Pd6Cu2B [Fm-3m], +1% (001) biaxial strain; GGA-PBEsol; volume 14 Å^3/atom
Al5GaN5As [P1]; r2SCAN+D3(BJ)-ATM; hole effective mass m_h* harmonically averaged over directions 0.756 m_0
ScAsRu2O6 [C2/m]; MACE-MPA-0 (machine-learned potential); wavenumber of the lowest-lying optical phonon at the Brillouin zone centre (negative if imaginary) -261.7 cm^-1
TaSbRh6 [P4/mmm], -1.2% uniaxial deformation along [110]; MACE-MPA-0 (machine-learned potential); energy relative to the unstrained structure 2.322 meV per atom; uniaxial stress (+ tensile, − compressive) -4.184 GPa
BaBF5 [Pmn2_1]; MGGAC; calculated direct band gap 9.295 eV
Hf5Sb4 [I4/m]; BEEF-vdW; volume 25 Å^3/atom
CZTS [Ama2]; PBEsol+D3(BJ); calculated E_gap 0.0 eV
TaNbCo3Al3 [P4mm]; MACE-MPA-0 (machine-learned potential); Voigt–Reuss–Hill shear modulus 69.71 GPa; VRH Young's modulus 183.8 GPa; elastic modulus C11 242.1 GPa; elastic modulus C12 131.5 GPa; elastic modulus C13 144.4 GPa; elastic modulus C33 198.9 GPa
NbCo6Ti5 [Cmmm], at 2 GPa; r²SCAN; calculated E_gap 0.0 eV
Cd3Hg2Se3Te2 [R3m], 4 GPa; HSE; calculated E_gap 0.0 eV
Ni6CuGe [P-6m2]; N12 (remark: doubtful: it includes the strain energy of another functional's geometry); ΔH_f -0.2 eV/atom
La2Fe2O3S2 [I4/mmm], ferromagnetic (101) planes stacked antiferromagnetically; r²SCAN; calculated E_gap 0.7 eV
Ba2IrPtO6 [Fm-3m]; MACE-MPA-0 (machine-learned potential); volume 14 Å^3/atom
CaCu2O3 [Pmmn], +3% uniaxial deformation along [100]; HISS; calculated E_gap 0.0 eV
Na2LiTiCl6 [P-3m1]; GGA-PBEsol (remark: without LO-TO splitting); maximum zone-center phonon frequency (no LO-TO splitting) 386 cm^-1
PtCo3Al4 [P4/mmm]; GGA-PBEsol (remark: without LO-TO splitting); maximum zone-center phonon frequency (no LO-TO splitting) 406 cm^-1
Sb4As2TeS3 [Cm], +1.6% uniaxial deformation along [010]; HSE06+D3; longest Sb bond length in the first coordination shell 2.821 Å; mean ε_trans -0.648 %
Hf2TeOH2Br2 [Pm]; evGW0@PBEsol; calculated direct band gap 2.410 eV; median photon energy of the optical transitions 6.696 eV
V5S4Se6 [P3m1], -3.6% uniaxial strain along [1-100], other dimensions held; r2SCAN+D3(BJ); average nearest-neighbor distance ⟨d_NN⟩ 2.367 Å; shortest Se nearest-neighbour distance 2.427 Å; longest Se bond length in the first coordination shell 2.472 Å
Ru2Al3 [I4/mmm]; GGA-PBEsol; volume 13 Å^3/atom
RuAu5 [C2/m]; PET-OMat-S (machine-learned potential); volume 17 Å^3/atom
CdSn2O2Br2 [C2/m]; r2SCAN+rVV10; hole effective mass m_h* harmonically averaged over directions 1.059 m_0
Mg6S5Te [R3]; r²SCAN; volume 24 Å^3/atom
Co3Ni4 [I4/mmm], 4 GPa; PBEsol+DMFT; largest paramagnetic-state d-shell local moment at long times 0.991 Bohr magnetons; maximum instantaneous local moment of a d shell 1.641 Bohr magnetons; quasiparticle mass enhancement 1/Z 2.242
FeCo3Cd4 [P4/mmm]; SevenNet-l3i5 (machine-learned potential) (remark: doubtful: it relaxed to a cell whose proportions differ from the given one's by over 8%); wavenumber of the lowest-lying optical phonon at the Brillouin zone centre (negative if imaginary) 58.81 cm^-1
MnIn2S2Se2 [C2], up-up-down magnetic order; r²SCAN; total magnetic moment per atom 0.2 Bohr magnetons per atom
Zr4MoGa3 [I4/mcm]; HSE12s; average DOS within approximately ±0.4 eV of the Fermi level 0.764 states/eV per atom
LaSc3As4Te4 [Pm]; MACE-MPA-0 (machine-learned potential); volume 24 Å^3/atom
murdochite-type Mg6MnO8, +1% uniaxial deformation along [001]; GGA-PBEsol (remark: doubtful: the differences between the cells may be largely numerical noise or rounding); orbital magnetic moment of the most magnetic element -0.016 Bohr magnetons
platinum ditelluride [P6_3mc]; r2SCAN+D3(BJ); volume 26 Å^3/atom; vs measured: PtTe2 (P-3m1): volume 24.43 Å³/atom (diffraction)
MnRh5Cu2 [I4/mmm], +0.8% (100) biaxial strain; GGA-PBEsol; average DOS within approximately ±0.2 eV of the Fermi level 0.991 states/eV per atom; spin polarization around the Fermi energy 24.96 %; largest atomic spin magnetic moment 2.432 Bohr magnetons; energy relative to the unstrained structure 1.789 meV per atom; direction-averaged in-plane stress σ_ip (positive for tension) 2.674 GPa
In4SnSe8 [R3m], +3% uniaxial deformation along [1-100]; GGA-PBEsol; volume 27 Å^3/atom